r²SCAN run on magnetite (Fe₃O₄) (remark: doubtful: the average over energy may be far from the value at the Fermi level itself, and can even change the other way) finished: spin polarisation near the Fermi level = -73.00 %
DFT-LDA run on HfVN₂ (P6̄m2, No. 187), on the lattice of HfNbN2 finished: D(E) averaged from about 0.2 eV below to about 0.2 eV above E_F = 0.470 states/eV per atom, average v_F = 3.018 10⁵ m/s
GGA-PBEsol run on Ge₃SiC (R3m, No. 160), -1% uniaxial strain along [0001] finished: strain energy = 1.231 meV atom⁻¹, tension-positive uniaxial stress = -2.132 GPa
PBE+U run on Eu₂CuHg₈ (P4/mmm, No. 123) finished: maximum local spin moment = 6.750 μ_B
PBEsol+D3 run on Al₂AsSb (P3m1, No. 156) finished: lowest zone-center optical phonon frequency (negative if imaginary) = 52.95 1/cm
GW (G₀W₀@PBE) run on AgO₄I (I4̄2m, No. 121), +2% biaxial strain in the (001) plane finished: theoretical energy gap = 1.83 eV [expt.: unstrained AgO4I (I41/a): band gap 1.69 eV (direct)]
PBE+U run on Cs3MnNi2F9 (P63/mmc) finished: cell volume per atom = 16.5 Å3/atom
GGA-PBEsol run on Mg₂Zn₂SeTe₃ (Fmm2, No. 42), -1.5% uniaxial strain along [100] finished: cell volume per atom = 28.6 Å3/atom
GGA-PBE run on Pr₃CrB₅C₂ (Cmcm, No. 63) finished: cell volume per atom = 13.1 Å3/atom
optB88-vdW run on Sb2S3, sheet, +1.5% biaxial strain in its plane finished: average electron effective mass = 0.22 mₑ
GGA-PBE run on MoSSe (P3m1, No. 156) (remark: doubtful: it includes the strain energy of another functional's geometry) finished: ΔH_f = -0.76 eV/atom
GGA-PBEsol run on KLaTiO₄ (I4mm, No. 107) finished: cell volume per atom = 13.4 Å3/atom [expt.: KLaTiO4 (P4/nmm): volume 14.20 Å³/atom (298 K, diffraction)]
GGA-PBE run on Co₂CuAl₂ (P3m1, No. 156) (remark: doubtful) finished: D(E) averaged from about 0.2 eV below to about 0.2 eV above E_F = 0.759 states/eV per atom
GGA-PBEsol run on MgSc (R3̄m, No. 166) finished: D(E) averaged from about 0.4 eV below to about 0.4 eV above E_F = 1.074 states/eV per atom
GGA-PBE run on FeAl₂B₆ (R3̄m, No. 166) finished: cell volume per atom = 8.2 Å3/atom
optB88-vdW run on Sc₄SeTe₅ (R3̄m, No. 166) finished: ΔH_f = -1.36 eV/atom
PBE+U run on BiFeO₃ (R3m, No. 160), at 12 GPa (remark: doubtful) finished: maximum local spin moment = 4.234 μ_B [expt.: BiFeO3 (perovskite, R3c) at ambient pressure: ordered moment 3.7 μB (for Fe, neutron diffraction)]
PET-OMat-S (machine-learned potential) run on InGa₂P₃ (P3m1, No. 156), -2% uniaxial strain along [0001] finished: cell volume per atom = 22.4 Å3/atom
GGA-PBE run on CsCl-type CuSc finished: calculated density = 5.198 g/cm³, avg. NN distance r_NN = 2.824 Å, unit cell dimension a = 3.261 Å, average distance from the Sc site to its 8 nearest neighbors = 2.824 Å [expt.: a = 3.257 Å (experimental lattice constant quoted from earlier work)]
PET-MAD-S 1.6 (machine-learned potential) run on BaSrMg₄Bi₄ (P3̄m1, No. 164) (remark: without LO-TO splitting) finished: highest optical phonon frequency at Γ = 243 1/cm
GGA-PBEsol run on Y₃Pd₄ (R3̄, No. 148), +4.5% uniaxial strain along [0001] finished: cell volume per atom = 20.2 Å3/atom
PBE+D3 run on cubic CsCdCl3 (Pm-3m) finished: cell volume per atom = 29.8 Å3/atom [expt.: volume 28.12 Å³/atom (diffraction)]
SevenNet-0 (machine-learned potential) run on Cs₂O₆IBr (Cm, No. 8), -1% biaxial strain in the (001) plane finished: cell volume per atom = 21.6 Å3/atom
revTPSS run on Pb₂HfNbO₆ (P4/mmm, No. 123), P4/mmm order with 67% unlike pairs finished: theoretical energy gap = 0.00 eV